C7H7NO2 (P21): theory against experiment

Volume
- calculated, r2SCAN+rVV10: 8.72 Å³/atom
- experiment: 9.50 Å³/atom (293 K, diffraction)
- experiment: 9.82 Å³/atom (150 K, diffraction)